{"compound": "Ca₃PdBr₄", "space_group": "P3̄m1, trigonal", "method": "HSE06", "calculated energy band gap [eV]": 1.00}
{"compound": "KFeO₂", "space_group": "P6₃22, hexagonal", "method": "r²SCAN+U", "E_f [eV/atom]": -1.75, "lab value": "KFeO2 (Pbca): formation enthalpy = -691 kJ/mol (298 K, thermochemical tables)"}